Simulation summary

We ran isotropic Eliashberg theory in r2SCAN on Nb₆C₅N in C2/m and found that its superconducting transition temperature from isotropic Eliashberg theory is 16.3 K.

We ran G0W0 with spin-orbit coupling on AlGeO₃ in C2/m and found that its computed bandgap is 7.0 eV.

When AlScMg₁₂Li₂O₁₆ in R3̄m is calculated with DFT (r2SCAN), the bulk modulus B is 159 GPa.

When Nb₄TiHf in P4/mmm is calculated with DFT (r2SCAN), the enthalpy of formation is 0.1 eV atom⁻¹.

We ran DFT (r2SCAN) on InAu₂Sb in P6̄m2 and found that its phonon-limited resistivity at 300 K along the most conductive direction (r2SCAN) is 14.41 μΩ-cm, its ratio of the largest to the smallest principal resistivity calculated with r2SCAN is 1.49, its phonon contribution to the resistivity at 77 K (Ziman formula, r2SCAN meta-GGA) is 3.66 μΩ-cm, its r2SCAN relative temperature coefficient of the electron-phonon resistivity, d(ln ρ)/dT, at 300 K is 0.340 % per K, its Drude momentum relaxation time at T = 300 K calculated with r²SCAN is 7.6 fs and its r2SCAN plasma frequency is 6.32 eV.

Measurements on FeB2 (P6/mmm) find a volume of 8.12 Å³/atom (diffraction). We ran a learned potential, on a structure that the potential relaxed and DFT didn't on FeB₂ in Pmmn and found that its volume of the MLFF-optimized structure without DFT optimization is 7.66 Å^3/atom, its MLIP formation energy (MLIP-relaxed structure, no DFT relaxation) is -0.143 eV atom⁻¹ and its ML-potential decomposition energy (negative if stable, structure relaxed by the potential and not by DFT) is 50 meV atom⁻¹.

Experiment gives CaAl2O4 (P21/c) a density of 2.981 g/cm³ (298 K). We ran DFT (r2SCAN) on CaAl2O4 in P21/m and found that its theoretical density is 3.63 g cm⁻³, its energy relative to competing phases is -11 meV atom⁻¹ and its cohesive energy (E_coh) is 6.27 eV atom⁻¹.

When CoMgCaH₆ in P4/nmm is calculated with DFT (r2SCAN), the cell volume per atom is 8 Å^3/atom.

We ran r2SCAN+U on NiSr₂O₃ in Immm and found that its computed bandgap is 1.2 eV.

When GaCoLi₂ in I4̄m2 is calculated with DFT (r2SCAN), the magnetization M is 0.0 Bohr magnetons per atom.

We ran full matrix elements in PBEsol, on HSE06's bands on CdSiP2 in I-42d (carriers: holes) and found that its μp (full-matrix-element calculation) is 310 cm2/V·s.

When the (001) surface of Ag₂Na₄O in P4/nmm is calculated with DFT (r2SCAN), the surface energy is 0.3 J m⁻².

When the (211) surface of fischesserite (AuAg₃Se₂) is calculated with DFT (r2SCAN), the surface energy is 0.4 J m⁻².

We ran DFT (r2SCAN) on Sc₂GeSe₂ in P4/nmm and found that its elastic shear modulus is 50 GPa and its elastic modulus is 122 GPa.

When Ru₂FeSrBa₄O₁₂ in Fmm2 is calculated with r2SCAN+U, the theoretical density is 6.20 g cm⁻³ and the energy relative to competing phases is 53 meV atom⁻¹.

When Sn₄Cu₃Fe₅Ti₃Sc₃Sb₂ in P3m1 is calculated with DFT (r2SCAN), the computed bandgap is 0.0 eV.

When the (001) surface of Zn4SbAsI2 in I-42m is calculated with r2SCAN+rVV10 (remark: may be polar), the surface energy is 0.8 J m⁻².

In experiments on In2Ge2O7 (C2/m), the volume is 12.73 Å³/atom (300 K, diffraction). We ran DFT (r2SCAN) on pyrochlore In₂Ge₂O₇ and found that its cell volume per atom is 10 Å^3/atom.

When InZnCsAs₂ in Pnma is calculated with HSE06+D3, the cell volume per atom is 26 Å^3/atom.

We ran r2SCANh on WZrO₅ in P1̄ and found that its computed bandgap is 4.0 eV.

When the (201̄) surface of Bi₂AsS₂ in C2/m is calculated with r2SCAN+rVV10, the surface energy is 0.3 J m⁻².

When Pt₄SeS₃ in P4̄2m is calculated with DFT (r2SCAN), the theoretical density is 10.22 g cm⁻³, the energy relative to competing phases is 22 meV atom⁻¹ and the cohesive energy (E_coh) is 4.75 eV atom⁻¹.

When Al₂VTi₃N₂ in P3m1 (spin-orbit: if heavy) is calculated with phonons alone in r2SCAN, at 300 K, the intrinsic (phonon-limited) resistivity ρe-ph at T = 300 K (r²SCAN plus SOC correction, if any) is 31.77 μΩ-cm and the electron λ_mfp (300 K, r2SCAN, any SOC correction applied) is 5.5 nm.

We ran HSEsol on Cd2ZnSe2S in Cmc21 and found that its enthalpy of formation is -0.8 eV atom⁻¹.